Simulation summary

Calculations on cristobalite-type GeO$_2$ [P4$_1$2$_1$2, tetragonal] with PBEsol yield a volume of 15 A^3/atom. In experiments on GeO2 (P42/mnm), the volume is 9.26 Å³/atom (diffraction). With r2SCAN, we obtain for WMoN2 [P3m1] (remark: doubtful) a mean Fermi speed of 3.434 10⁵ m/s.